Q: What does HSE give for aluminum nitride?
A: The mean atomic volume is 10.4 Å³/atom.
When AlN (P63mc) is measured, the volume is 10.43 Å³/atom (diffraction).

Task: estimate the r²SCAN result for Ti3MgN4 (R-3m).
Answer: mean atomic volume 9.6 Å³/atom

Q: What does r²SCAN give for Ir3Ni8 (C2/m)?
A: The mean atomic volume is 11.7 Å³/atom.

Q: What does r²SCAN give for ZnNiY2Si2 (P-6m2)?
A: The mean atomic volume is 18.9 Å³/atom.

Q: What does r²SCAN give for AlB2-type yttrium diboride?
A: The mean atomic volume is 12.2 Å³/atom.
In the lab, it shows a volume of 12.12 Å³/atom (diffraction).

Q: What does r²SCAN give for CaFe6Ga6 (Immm)?
A: The mean atomic volume is 14.4 Å³/atom.

Q: What does r²SCAN+rVV10 give for dihafnium nitride (P42/mnm)?
A: The mean atomic volume is 15.2 Å³/atom.

Q: What does r²SCAN+rVV10 give for RbHfF5 (P21/c)?
A: The mean atomic volume is 14.6 Å³/atom.
Experiment gives it a volume of 14.90 Å³/atom (diffraction).

Task: estimate the r²SCAN result for polydymite (trinickel tetrasulfide).
Answer: mean atomic volume 14.9 Å³/atom
As measured, it has a volume of 16.05 Å³/atom (diffraction).

Task: estimate the r²SCAN result for Ni3Se8 (R-3).
Answer: mean atomic volume 19.4 Å³/atom

Q: What does r²SCAN give for Al3Zr3N (Fd-3m)?
A: The mean atomic volume is 16.4 Å³/atom.

Task: estimate the r²SCAN result for Ra2Ta5O9 (P4/mmm).
Answer: mean atomic volume 13.6 Å³/atom

Task: estimate the r²SCAN result for CoFeP (Pnma).
Answer: mean atomic volume 10.8 Å³/atom

Task: estimate the r²SCAN result for Zn2SnS4 (I-42m).
Answer: mean atomic volume 22.5 Å³/atom

Q: What does r²SCAN give for vacancy-ordered double perovskite Rb2SnCl6 (Fm-3m)?
A: The mean atomic volume is 29.3 Å³/atom.
Experiment gives it a volume of 28.94 Å³/atom (diffraction).

Task: estimate the r²SCAN+D4 result for Hg2GeTe4 (I-4).
Answer: mean atomic volume 32.9 Å³/atom

Q: What does r²SCAN+rVV10 give for SnZnSbAs (Cc)?
A: The mean atomic volume is 27.9 Å³/atom.

Task: estimate the r²SCAN+rVV10 result for Ba2In (Pnma).
Answer: mean atomic volume 43.0 Å³/atom

Q: What does r²SCAN give for BiSc3B4O12 (R32)?
A: The mean atomic volume is 11.0 Å³/atom.

Q: What does r²SCAN+rVV10 give for InY3Te2 (C2/m)?
A: The mean atomic volume is 29.5 Å³/atom.

Q: What does r²SCAN give for Ru3NiCe2Si4 (P-4m2)?
A: The mean atomic volume is 16.8 Å³/atom.

Task: estimate the PBE0 result for scandium aluminate perovskite (Pnma).
Answer: mean atomic volume 9.2 Å³/atom
When it is measured, the volume is 9.30 Å³/atom (283 K, diffraction).

Task: estimate the HSE06+D3 result for ilmenite-type cadmium metagermanate.
Answer: mean atomic volume 11.1 Å³/atom
Experimentally, CdGeO3 (C2/c) has a volume of 13.41 Å³/atom (diffraction).

Task: estimate the r²SCAN+rVV10 result for GaCe6S12 (R-3).
Answer: mean atomic volume 24.5 Å³/atom

Q: What does r²SCAN give for Sc5Ge2Se2 (Cmce)?
A: The mean atomic volume is 19.8 Å³/atom.

Q: What does HSEsol give for magnesium germanium arsenide (I-42d)?
A: The mean atomic volume is 24.1 Å³/atom.

Q: What does HSE give for Cd3Te2S (P3m1)?
A: The mean atomic volume is 31.9 Å³/atom.

Task: estimate the r²SCAN+rVV10 result for SnHgTl2Te4 (I-42m).
Answer: mean atomic volume 32.5 Å³/atom
Experimentally, it has a volume of 31.54 Å³/atom (175 K, diffraction).

Q: What does r²SCAN give for ZrTi2N2 (P-3m1)?
A: The mean atomic volume is 12.4 Å³/atom.

Q: What does r²SCAN give for Bi2CoTm6 (P-62m)?
A: The mean atomic volume is 26.4 Å³/atom.

Task: estimate the HSE result for ZrCu2Se3 (C2/m).
Answer: mean atomic volume 21.5 Å³/atom

Task: estimate the r²SCAN result for AlGaZnO4 (Imma).
Answer: mean atomic volume 9.9 Å³/atom